DFT results

Q: What does r2SCAN+D3(BJ) give for Al₃P₂As (space group #156)?
A: The bulk modulus is 88 GPa.

Q: What does GGA-PBEsol give for Y2O3 (space group Pbcn)?
A: The bulk modulus is 157 GPa.
In the lab, Y2O3 (C-type cubic bixbyite, Ia-3) shows a bulk modulus of 147 GPa (powder, high-pressure XRD).

Task: estimate the EDIP (force field) result for SiC (space group #156).
Answer: bulk modulus 226 GPa
When SiC (phase not stated) is measured, the bulk modulus is 227 GPa.

Q: What does DFT-LDA give for Al₂SbBi (space group #99)?
A: The bulk modulus is 32 GPa.

Task: estimate the PET-OMat-S (machine-learned potential) result for Al₂GaScN₄ (space group #99).
Answer: bulk modulus 210 GPa

Q: What does Stillinger-Weber (force field) give for Cd2HgSTe2 (space group P3m1)?
A: The bulk modulus is 48 GPa.

Q: What does GGA-PBE give for Rb (space group #229)?
A: The bulk modulus is 3 GPa.
Measurements on it find a bulk modulus of 2.61 GPa (isothermal, diamond anvil cell XRD).

Q: What does vdW-DF-cx give for PbYPTe (space group #123)?
A: The bulk modulus is 64 GPa.